Calculated properties

At the TASK level, a sheet of C2N2H5Cl (Cmc21) (1 layer) shows a theoretical band gap of 6.11 eV. At the PBEsol+DMFT level, CsVAsPS7 (P1) shows a highest long-lived on-site d-electron moment in the paramagnetic (PM) phase of 2.041 μ_B and a highest instantaneous on-site magnetic moment of the d electrons of 2.359 μ_B. According to hybrid DFT (HSE06), a Cu-on-Ni substitution (Cu$_\text{Ni}$) (next to 3 Sb) in hexagonal La$_2$Ni$_2$SbP (P$\bar{6}$m2) (site fraction 1/8) (remark: doubtful: it includes the strain energy of another functional's geometry) has a substitutional energy of 0.36 eV. At the HSEsol level, a (10$\bar{1}$0)-oriented surface of hexagonal Ca$_3$Pt$_2$In$_3$ (P$\bar{6}$2m) (19.1 Å thick) (remark: doubtful: it includes the strain energy of another functional's geometry) shows a surface energy of 0.98 J m⁻². According to OFR2, neutral Cr on the Nb site (Cr$_\text{Nb}$) in rhombohedral CrNbCN (R3m) (simulation box of 28 atoms) has a density of states within about 0.4 eV of the Fermi energy of 0.370 states/eV per atom, a spin polarisation near the Fermi level of 9.67 %, a total magnetic moment per cell of 18.71 μ_B and a maximum local spin moment of 2.579 μ_B. According to r2SCAN+rVV10, a (100)-oriented surface of orthorhombic LaCo$_2$AsN (Cmcm) (5.6 Å thick) has a magnetic moment of 0.46 μB/atom. According to OFR2, C substituting for B in MnB (Cmcm) (12.5% C) has a density of states within about 0.4 eV of the Fermi energy of 0.483 states/eV per atom, a spin polarisation near the Fermi level of 5.23 %, a total magnetic moment per cell of 14.02 μ_B and a maximum local spin moment of 1.888 μ_B. According to hybrid DFT (HSE06), Ni substituting for Zn (site 3 of 5) in Ca2Zn7In (P-4m2) (7.14% Ni) has a density of states within about 0.4 eV of the Fermi energy of 0.400 states/eV per atom. According to AM05, Li substituting for Mg (site 2 of 3) in Mg3Cd3SSe5 (Cm) (1 in 9) (remark: doubtful: it includes the strain energy of another functional's geometry) has a substitutional energy of 1.51 eV. At the DFT (r2SCAN) level, the (110) surface of Ag2In3Bi (Fmm2) (9.9 Å film) shows a density of states within about 0.2 eV of the Fermi energy of 0.335 states/eV per atom. According to DFT (r2SCAN), rhombohedral Ba$_2$La$_2$CoTe$_2$O$_{12}$ (R$\bar{3}$) has an a of 5.711 Å and a c-axis length of 27.73 Å. Measurements on it find a = 5.693 Å (295 K, powder X-ray diffraction). According to optB88-vdW, Sb substituting for Se (next to 1 Cd and 3 Hg) in Cd2HgSSe2 (P3m1) (1 in 8) (remark: doubtful: it includes the strain energy of another functional's geometry) has a substitutional energy of 1.25 eV. According to DFT (LDA), a Sn-on-W substitution (Sn$_\text{W}$) in hexagonal WRh$_3$ (P6$_3$/mmc) (site fraction 1/6) (remark: doubtful: it includes the strain energy of another functional's geometry) has a substitutional energy of 0.04 eV. According to PET-MAD-S 1.6 (machine-learned potential), rhombohedral KHfS$_2$ (R$\bar{3}$m) has a V/N of 21.9 Å³ per atom. According to DFT-PBEsol, neutral Se on the In site (Se$_\text{In}$) (site 7 of 8) in a sheet of In$_8$Te$_2$Se$_3$S$_3$ (simulation box of 32 atoms) (remark: doubtful: the cell, or its vacuum, may be too small for this result) has a theoretical largest spacing between adjacent energy levels near the Fermi level of 0.360 eV and a theoretical HOMO-LUMO gap of 0.360 eV. According to hybrid DFT (HSE06), orthorhombic Fr$_2$PdSe$_2$ (Immm) has a theoretical largest spacing between adjacent energy levels near the Fermi level of 1.782 eV and a theoretical HOMO-LUMO gap of 1.782 eV. According to DFT (r2SCAN), a neutral Cu self-interstitial (Cu$_\text{i}$) in monoclinic K$_4$AuCuAs$_2$ (C2/m) (simulation box of 32 atoms) has a maximum host-atom displacement of 0.380 Å. At the DFT-PBEsol level, a (010)-oriented surface of monoclinic InAl$_3$P$_3$As (Cm) (7.9 Å thick) shows an electron affinity (EA) of 4.30 eV. According to DFT (LDA), a (110) slab of Au$_2$Al (~8 Å thick) (remark: doubtful) has a work function Φ of 4.73 eV. According to DFT-PBEsol, a (010)-oriented surface of monoclinic RhNbO$_4$ (P2/c) (11.4 Å thick) has an IP of 6.33 eV. According to rigid-ion Morse (force field), the (10-10) surface of BaZrO3 (R-3c) (5.1 Å film) (remark: doubtful) has a surface energy of 1.97 J m⁻². At the r2SCAN+rVV10 level, the neutral H interstitial (H$_\text{i}$) in tetragonal hafnium germanate (I4$_1$/amd) (simulation box of 36 atoms) shows a total magnetic moment per cell of 1 μ_B and a maximum local spin moment of 0.162 μ_B. According to DFT (r2SCAN), a (100) slab of CaMgPd (t ≈ 14 Å, outermost Mg atoms replaced with Cd) has a density of states within about 0.2 eV of the Fermi energy of 0.382 states/eV per atom. At the hybrid DFT (HSE06) level, the (11-20) surface of CaYTeSe (R3m) (8.4 Å film) shows a density of states within about 0.2 eV of the Fermi energy of 0.472 states/eV per atom. According to HISS, trigonal SrCoAsO$_6$ (P312) has a theoretical largest spacing between adjacent energy levels near the Fermi level of 2.889 eV, a theoretical HOMO-LUMO gap of 2.889 eV and a maximum local spin moment of 1.793 μ_B. At the r2SCAN+rVV10 level, neutral Al on the P site (Al$_\text{P}$) (site 3 of 7) in monoclinic In$_4$Ga$_2$AlP$_7$ (Cm) (simulation box of 42 atoms) (remark: doubtful: the moment doesn't fit the electron count, so bands are partly filled on this k-mesh) shows a total magnetic moment per cell of 1 μ_B and a maximum local spin moment of 0.135 μ_B. At the hybrid DFT (HSE06) level, a (101)-oriented surface of tetragonal RhCu$_4$Zn$_5$ (P4/mmm) (8.7 Å thick) shows a work function Φ of 4.22 eV. According to DFT (r2SCAN), a (10$\bar{1}$0)-oriented surface of trigonal Ru$_3$CuAl$_2$ (P$\bar{3}$m1) (3.6 Å thick) has a work function Φ of 4.50 eV. At the DFT (r2SCAN) level, the neutral H interstitial (H$_\text{i}$) in tetragonal YbSi$_3$ (I4/mmm) (simulation box of 64 atoms) shows a maximum host-atom displacement of 0.275 Å. According to hybrid DFT (HSE06), orthorhombic PbCdSn$_2$TeSe$_3$ (Pmmm) has a density of states within about 0.4 eV of the Fermi energy of 0.052 states/eV per atom. At the hybrid DFT (HSE06) level, a Cd-on-Al substitution (Cd$_\text{Al}$) in trigonal Ca$_3$Al$_3$Si$_2$TaO$_{14}$ (P321) (site fraction 1/9) shows a substitutional energy of 8.20 eV. According to PET-OMat-S (machine-learned potential), a Cr-on-Ti substitution (Cr$_\text{Ti}$) (3-fold site) in alpha-Ti$_3$C$_2$Si (site fraction 1/24) has a substitutional energy of 1.44 eV.